First-principles data

r²SCAN run on AgSn2SrZn (I-4m2) finished: cell volume per atom = 25.1 A^3/atom
r²SCAN run on ZrReS2Te2 (P3m1) finished: DOS within ~0.2 eV of EF = 0.505 states/eV per atom
PBEsol run on AlIr2LaY (C2) (remark: doubtful: a label or description may not fit the structure that was computed) finished: a = 7.107 Å
PBEsol run on YSc2InN4 (Pmmm) finished: E_f = -1.38 eV per atom
PBEsol run on B2CrFe (Amm2) finished: DOS within ~0.2 eV of EF = 0.682 states/eV per atom, average electron speed at the Fermi level = 2.620 10⁵ m/s, degree of spin polarisation around EF = -2.80 %, GH = 196.8 GPa, aggregate Young's modulus Y (VRH) = 482.8 GPa, largest single-site spin moment (m_max) = 1.541 μ_B
EV93 run on LaSc2AlN4 (R3m) (remark: doubtful: the gap is so narrow that the bands may be crossed or inverted) finished: theoretical smallest direct gap = 0.861 eV
r²SCAN run on CHf2Mg (R3m) finished: cell volume per atom = 18.2 A^3/atom
PBEsol run on CdMgSSe (Cm) (remark: doubtful) finished: hole effective mass (harmonic mean over directions) = 0.424 m_e
SCAN0 run on CuHgNaSe4Sn (I-4), biaxial ε∥ = -1.2%, (110) plane finished: theoretical band gap = 1.54 eV
rVV10 run on Br2NbTe2 (P-1), constrained to the NbSe2Br2 lattice finished: min. optical phonon freq. at Γ (imag. as negative) = 64.58 cm⁻¹
HSE12s run on BIn3P4 (Pmm2), constrained to the Ga3BP4 lattice finished: theoretical smallest direct gap = 0.742 eV
HSE06 run on AlIrOsTi (F-43m) finished: theoretical band gap = 0.93 eV
PBEsol run on chalcopyrite MgSiP2 (I-42d), +2% uniaxial strain along [100] finished: total energy per atom referenced to zero strain = 1.794 meV/atom, uniaxial stress σ (positive in tension) = 1.428 GPa
r²SCAN run on Cr4TaTi (F-43m), biaxial ε∥ = +1%, (110) plane finished: cell volume per atom = 13.6 A^3/atom
r²SCAN run on AlHf2 (I4/mcm) finished: mass per unit volume = 10.50 g/cm3, average nearest-neighbor distance = 2.806 Å, a = 6.808 Å, unit-cell parameter c = 5.238 Å, average distance from the Al site to its 10 nearest neighbors = 2.844 Å [experiment: density = 10.283 g/cm³ (X-ray), a = 6.776, c = 5.372 Å]
LDA run on AgInTe2 (R3m) finished: compression modulus = 48 GPa [experiment: AgInTe2 (I-42d): bulk modulus = 34.01 GPa (powder)]